Calculated properties

VCrCl6, atomically thin sheet by PBEsol -> formation energy -1.2 eV per atom
Ag3Al5 [Amm2] by PBEsol -> a 2.899 Å, unit-cell edge length b 7.978 Å, c lattice constant 11.24 Å
InP, (110)-oriented slab, approximately 8 Å thick by HSE06 -> ionization potential 5.6 eV
SbAsI6 [R3], sheet, 2 layers by PET-OMAD-S+D3(BJ) (machine-learned potential) -> cleavage energy 0.4 J/m²
rhombohedral YAlO3 [R32], neutral V_O center (next to 2 Al and 2 Y), relative to the pure elements, supercell of 40 atoms by r2SCAN -> ΔE_f 7.0 eV
hexagonal ThRhAl [P-62m] by SevenNet-0 (machine-learned potential) -> lowest zone-center optical phonon frequency (negative if imaginary) 51.26 1/cm
HfZrSi2O8 [I-4] by PBE -> theoretical bandgap 4.3 eV
Ca2Ge [Pnma], (010) surface, 9.6 Å film by PBEsol -> γ_surf 0.8 J/m²
monoclinic ordered AlP0.5As0.5 [Cm], (0 1 0) surface, 7.9 Å thin film by PBEsol (remark: doubtful: it includes the strain energy of another functional's geometry) -> γ_surf 0.9 J/m²
tetragonal ZrSiS [P4/nmm], (1 0 0) surface, 16.0 Å thin film by PBEsol -> workfunction 4.6 eV
CdHgSSe [R3m], (11-20) surface, 4.2 Å film by PBEsol -> average nearest-neighbor distance 2.489 Å, separation of the film's two opposite outermost atomic planes 2.694 Å, shortest interatomic distance 2.452 Å
orthorhombic TiPtSi2 [Pmn2_1], (1 0 0) surface, 6.0 Å thin film by PBE -> workfunction 4.6 eV
tetragonal AgFeAs [P4/nmm] by MACE-MPA-0 (machine-learned potential) -> formation energy 0.0 eV per atom
orthorhombic Cd2SnO4 by PBE+D3 (remark: doubtful: it includes the strain energy of another functional's geometry) -> formation energy -1.4 eV per atom
CsCl-type RuAl by PBE -> formation energy -0.6 eV per atom; vs experiment: formation enthalpy = -124 kJ/mol (give or take 0.017, by direct synthesis calorimetry)
rhombohedral MoS2, atomically thin sheet, thickness of 2 layers by PBE (remark: doubtful) -> ionization potential 5.3 eV; vs experiment: MoS2 (2H monolayer, P63/mmc): ionisation energy = 6.02 eV (monolayer, UPS)
orthorhombic SrZrO3 [Pnma], (1 0 0) surface, 11.6 Å thin film by PET-MAD-S 1.6 (machine-learned potential) -> γ_surf 1.4 J/m²
hexagonal ordered Ta0.5Nb0.5STe [P-6m2], neutral Te_Nb center, 24-atom supercell by PBE -> average DOS within approximately ±0.4 eV of the Fermi level 0.617 states/eV per atom
α-MnTe [P6_3/mmc], (10-10) surface, 11.0 Å thin film by PBE (remark: not the ground state) -> net spin moment 2.1 μB per atom
monoclinic ordered Ga0.5Al0.5N [Cm], (0 1 0) surface, 4.8 Å thin film by PBE -> γ_surf 2.0 J/m²
γ-Si3N4 by PBE+D2 (remark: doubtful: it includes the strain energy of another functional's geometry) -> formation energy -1.1 eV per atom; vs experiment: formation enthalpy = -1.149 eV/atom (powder, oxide melt drop solution calorimetry)
monoclinic NaOH [P21/m], neutral H interstitial, 24-atom cell, from the pure elements by MACE-MPA-0+D3(BJ) (machine-learned potential) -> ΔE_f 1.7 eV
rhombohedral ordered Hg0.4Zn0.6S [R3m], (11-20) surface, 7.8 Å thin film by rVV10 -> ionization potential 6.0 eV
rhombohedral Sc2O3 [R-3c], (0001) surface, 4.7 Å thin film by LDA -> ionization potential 4.3 eV
ferroelectric LiTaO3 [R3c], Zn_Li center, site fraction 1/8 by PBE -> energy of substitution 3.4 eV
trigonal SnHfNb2S8 [P3m1] by LDA -> average DOS within approximately ±0.4 eV of the Fermi level 0.335 states/eV per atom
tetragonal YScN2 [P4/mmm], (1 1 0) surface, 4.7 Å thin film by LDA -> ionization potential 3.2 eV
monoclinic MgTiO3 [C2/m], (0 0 1) surface, 19.1 Å thin film by r2SCAN -> CBM depth below vacuum 3.5 eV
orthorhombic CdZn2S2Se [Imm2], (1 0 0) surface, 6.0 Å thin film by HSE06@PBE -> ionization potential 6.5 eV
orthorhombic Co3Al2GeO8 [Imm2], neutral V_Co center (4-fold site), 28-atom supercell by PBEsol -> average DOS within approximately ±0.4 eV of the Fermi level 0.361 states/eV per atom, spin polarisation near the Fermi level -0.33 %, total spin magnetic moment of the cell 1.345 μB, maximum spin magnetic moment on a single atom 2.163 μB
monoclinic ordered SnGe1.5Si0.5N4 [C2/m], neutral V_N center (next to 1 Ge, 1 Si and 2 Sn), 28-atom supercell by PBEsol -> average outward displacement of the defect's nearest neighbors -0.004 Å, max. displacement of host atoms 0.309 Å
Cd2Al3GaSe8 [C2] by LDA -> average electron effective mass 0.16 m_e